DFT-PBEsol gives monoclinic BaBiO3 (No. 12) (+3% isotropic strain within the (001) plane) an average volume per atom of 16.9 Å³/atom. Experiment gives unstrained BaBiO3 (C2/m) a volume of 16.51 Å³/atom (diffraction).
PET-OMat-S (machine-learned potential) predicts that ZrAg3S4 (No. 215) has a v_L (polycrystal) of 3.267 km s⁻¹, a polycrystalline shear wave velocity of 2.039 km s⁻¹ and an elastic Debye temperature θ_D of 218.2 K.
DFT-HSE06 predicts that La5Pb4 (C2/m) (remark: doubtful: it includes the strain energy of another functional's geometry) has a formation energy of -0.76 eV/atom. When La5Pb4 (Pnma) is measured, the formation enthalpy is -621.4 kJ/mol (direct isoperibol calorimetry).
LDA (VWN) predicts that MgZnSiAl2 (I4mm) has a calculated bandgap energy of 0.00 eV.